Simulation summary

1. GaAl₃N₄ (Pm): HSE06@PBE computed smallest direct gap 4.902 eV [experiment: Al0.75Ga0.25N (alloy, wurtzite, P63mc): band gap = 5.25 eV (film, 300 K, deep-UV photoluminescence)]
2. Sn₂S₃Se, two-dimensional crystal, biaxially strained in plane by +1%: DFT-PBEsol (remark: doubtful) ionisation energy 6.3 eV
3. CoCu (C2/m): DFT (LDA) (remark: doubtful: it includes the strain energy of another functional's geometry) ΔE_f 0.2 eV/atom
4. hcp Zr: DFT (LDA) DOS within ~0.2 eV of E_F 1.063 states/eV per atom, mean magnitude of the group velocity on the Fermi surface 2.788 10⁵ m/s